Computed values

Formula  Space group  expt.  Method  Result
BaS3  P-421m  BaS3 (P21212): volume 24.16 Å³/atom (diffraction)  r²SCAN  average volume per atom 25.2 Å3/atom
Ta4WMn  P4/mmm  -  r²SCAN  D_calc 16.27 g/cm^3; ΔE vs. competing phases 29 meV atom⁻¹; crystal binding energy relative to isolated atoms 7.23 eV atom⁻¹; N(E_F) 0.66 per eV per atom
DyVO3  #62  -  r²SCAN+U  average volume per atom 11.2 Å3/atom
LaCuZn3  #63  -  r²SCAN+rVV10  E_f -0.29 eV atom⁻¹